Computed values

formula  symmetry  system  experiment  functional  remark  result
Cd2Cs2SPo2  C2/m  -  -  DFT-HSE06  -  lowest optical phonon at the zone centre (negative if imaginary) 31.96 cm⁻¹
GaNaAs  C2/m  at 3 GPa  -  MN15-L  -  calculated band gap 0.60 eV
AlGaS2Se  Cm  +0.5% (100) biaxial strain  -  HSE12  -  lowest optical phonon at the zone centre (negative if imaginary) 90.88 cm⁻¹
SnPtS4  P-3m1  -  -  PBEsol on HSE06 bands + spin-orbit coupling  -  hole mobility at 300 K (in the basal plane) 13.17 cm²/(V s); hole mobility at 300 K (along c) 17.75 cm²/(V s); hole mobility at 300 K (along the stress) 13.17 cm²/(V s); hole mobility at 300 K (across the stress, on average) 15.46 cm²/(V s)
ZnY4Ge3  P4/mmm  -  -  DFT-HSE06  -  density of states within about 0.2 eV of the Fermi level 0.556 states/eV per atom
CdAuZr2  P4mm  -  -  DFT-HSE06  -  calculated band gap 0.00 eV
TiZrS4Br3Cl  P1  -  -  HSE06+D3(BJ)  -  volume 23.4 Å³/atom
silver thiophosphate  I-42m  -  Ag3PS4 (Pmn21): volume = 21.32 Å³/atom (diffraction)  DFT (LDA)  -  volume 20.2 Å³/atom
GaCuMo4  I422  -  -  DFT (LDA)  -  density of states within about 0.2 eV of the Fermi level 0.690 states/eV per atom
TiNiGa  P-62m  +1% biaxial strain in the (10-10) plane  -  MACE-MPA-0 (machine-learned potential)  without LO-TO splitting  top optical phonon 238 cm-1
Al2GaN3  I4/mmm  -2.4% (001) biaxial strain  -  DFT-PBEsol  -  volume 8.4 Å³/atom
AgAuZrMg  F-43m  -  -  PET-OMat-S (machine-learned potential)  -  energy of formation -0.41 eV/atom
Au2MgSiSSe3  Cm  -  -  DFT (LDA)  -  energy of formation -0.41 eV/atom
Sc2AuGa3  P3m1  -  -  DFT-HSE06  -  elastic constant C33 146.1 GPa; elastic constant C44 70.19 GPa; Poisson's ratio (Hill average) 0.236; longitudinal speed of sound in a polycrystal 4.876 km/s; transverse speed of sound in a polycrystal 2.866 km/s; elastic Debye temperature 358.4 K
NbTiO4  I-4m2  uniaxial strain ∥ [001]: -1%  -  DFT-PBEsol  -  mean transverse strain 0.254 %
SrZrO3  Pnma  -  -  DFT-r2SCAN  without LO-TO splitting  top optical phonon 788 cm-1
Ga4Co2Fe  I4/mmm  -  -  HISS  doubtful: the cell isn't fully relaxed  calculated band gap 0.00 eV
ZnHgBeTe3  Imm2  -  -  PET-OMat-S (machine-learned potential)  -  energy of formation -0.30 eV/atom
Ba2AgCu  R3m  -3% biaxial strain in the (11-20) plane, other dimensions held  -  DFT-r2SCAN  -  lowest optical phonon at the zone centre (negative if imaginary) 45.31 cm⁻¹
Ag2B2S3Se  C2  -  -  MGGAC  -  mean electron mass 0.37 m_e
Li4Rb2KCsTe4  I4mm  -  -  DFT-r2SCAN  without LO-TO splitting  top optical phonon 318 cm-1
CaH4O2BrCl  Cm  -  -  DFT-PBEsol  -  density 2.021 g/cm³; mean distance to the nearest neighbour 1.406 Å; lattice constant a 9.400 Å; lattice constant b 8.902 Å; lattice constant c 4.138 Å; β of the conventional cell 114.7 °
Al2Rh6B  Fm-3m  -  -  DFT-PBEsol  -  volume 13.1 Å³/atom
InGa2AlSb4  Pmm2  -  -  DFT-PBEsol  without LO-TO splitting  top optical phonon 320 cm-1
IrV4  C2/m  -  -  DFT-r2SCAN  without LO-TO splitting  top optical phonon 318 cm-1
YCuOS  P4/nmm  -  -  CAM-B3LYP  -  calculated band gap 5.95 eV
La2PdNiSb2  P-6m2  -  -  DFT-PBEsol  without LO-TO splitting  top optical phonon 214 cm-1
B2 IrAl  Pm-3m  -  -  DFT (LDA)  without LO-TO splitting  top optical phonon 295 cm-1
A15 V3Ga  Pm-3n  -1.5% biaxial strain in the (001) plane  -  PBEsol+DMFT  -  largest lasting moment of a d shell in the paramagnet 0.434 μB; largest instantaneous moment of a d shell 1.925 μB; mass enhancement of the quasiparticles 1.380
ScMgNO  P4/mmm  at 7.5 GPa  -  DFT-r2SCAN  -  volume 10.2 Å³/atom
Mg2TiPb  C2/m  -  -  HISS  -  density of states within about 0.4 eV of the Fermi level 0.326 states/eV per atom
CuTiZr  P4/nmm  -  -  DFT-r2SCAN  -  lattice constant a 3.073 Å; lattice constant c 10.89 Å; density 6.543 g/cm³; mean distance to the nearest neighbour 2.722 Å